BaNiCl6 (R-3m) (at 4 GPa) was studied in r²SCAN, where its volume equals 21.9 Å³/atom. AgCu2Al4 (R-3m) was studied in r²SCAN, where its volume equals 16.6 Å³/atom. Within TM, Mn4Si7 (P-4c2) (-1.6% uniaxial deformation along [001]) (remark: doubtful: the cell isn't fully relaxed) is found to have a volume of 11.4 Å³/atom. Experimentally, unstrained Mn4Si7 (P-4c2) has a volume of 12.16 Å³/atom (diffraction). Fe3Si (Fm-3m) (+1.2% uniaxial strain along [001]) was studied in PET-OMat-S (machine-learned potential), where its volume equals 10.9 Å³/atom. In the lab, unstrained Fe3Si (Fm-3m) shows a volume of 11.34 Å³/atom (diffraction). Sn3SeS3Te2 (P3m1) was studied in rev-vdW-DF2, where its volume equals 26.2 Å³/atom. BaSrAl4O8 (P1) was studied in rigid-ion Morse (force field), where its volume equals 13.9 Å³/atom. Within SevenNet-l3i5 (machine-learned potential), CsSrCaO6Br (R3) is found to have a volume of 16.9 Å³/atom. Within GFN1-xTB (tight binding), Pt8Ag (I4/mmm) is found to have a volume of 17.4 Å³/atom. Within rev-vdW-DF2, SnGe3P4 (Pm) is found to have a volume of 23.0 Å³/atom. SrLaAu4Sn4 (P4mm) was studied in PET-OMat-S (machine-learned potential), where its volume equals 25.5 Å³/atom. Y2CoPtGa4Al8 (I4/mmm) was studied in SevenNet-l3i5 (machine-learned potential), where its volume equals 18.1 Å³/atom. Within r²SCAN, CdHg3S4 (I-42m) is found to have a volume of 26.0 Å³/atom. CaAgCl6 (R-3m) was studied in PBEsol, where its volume equals 26.8 Å³/atom. Within PET-OMAD-S+D3(BJ) (machine-learned potential), MgHg5SeTe5 (P3m1) (-2.25% uniaxial deformation along [1-100]) is found to have a volume of 31.8 Å³/atom. Within r²SCAN, FeCoNi3 (R3m) (at 4 GPa) is found to have a volume of 10.6 Å³/atom. PuTl3 (Pm-3m) was studied in LDA, where its volume equals 24.7 Å³/atom. Within rigid-ion Morse (force field), Ba3Ti2O7 (Imm2) (remark: doubtful) is found to have a volume of 14.3 Å³/atom. BaSmFe2O5 (P4/mmm) was studied in PBEsol, where its volume equals 12.2 Å³/atom. Within r²SCAN, TlInSe (C2/m) (under biaxial strain of +1% in the (001) plane) is found to have a volume of 30.6 Å³/atom. NaAu3ZrTe4 (P-42m) (under biaxial strain of -2.4% in the (100) plane) was studied in PET-MAD-S 1.6 (machine-learned potential), where its volume equals 30.2 Å³/atom. Within PET-OMat-S (machine-learned potential), HfWO4 (P-421m) (remark: doubtful: it relaxed to a cell whose proportions differ from the given one's by over 8%) is found to have a volume of 12.6 Å³/atom. Ti3MoAl2 (Cmmm) (under biaxial strain of -1.5% in the (100) plane) was studied in PET-MAD-S 1.6 (machine-learned potential), where its volume equals 15.7 Å³/atom. C5H12N2S (P21/c) (at 2 GPa) was studied in MACE-MPA-0+D3(BJ) (machine-learned potential), where its volume equals 8.7 Å³/atom. In experiments on C5H12N2S (P21/c) at ambient pressure, the volume is 9.82 Å³/atom (293 K, diffraction). Within PET-OMAD-S (machine-learned potential), orthorhombic NiGe (under biaxial strain of +1% in the (001) plane) is found to have a volume of 13.2 Å³/atom. In experiments on unstrained NiGe (Pnma), the volume is 13.40 Å³/atom (diffraction). Within r²SCAN, ZnBiNO (P4/nmm) (at 12 GPa) is found to have a volume of 12.6 Å³/atom. BaSb3 (P21/c) was studied in PBEsol, where its volume equals 34.7 Å³/atom. Within HSE06, Na2VS2F (C2/m) (at 8 GPa) (remark: doubtful: it relaxed to a cell whose proportions differ from the given one's by over 8%) is found to have a volume of 14.7 Å³/atom. Within PBEsol, GdAuCu4 (F-43m) is found to have a volume of 14.5 Å³/atom. Within rVV10, tetradymite-type Bi2Te2Se (+1.5% uniaxial deformation along [1-100]) is found to have a volume of 34.2 Å³/atom. S (Pnnm) (at 1.5 GPa) was studied in r2SCAN+D3(BJ), where its volume equals 23.2 Å³/atom. In the lab, S (Pnnm) at ambient pressure shows a volume of 26.05 Å³/atom (diffraction). Within PBEsol, Rb2GeBr3Cl2I (Cm) is found to have a volume of 32.0 Å³/atom. Pb3Sn3S2Te4 (P4mm) was studied in PET-OMat-S (machine-learned potential), where its volume equals 31.9 Å³/atom.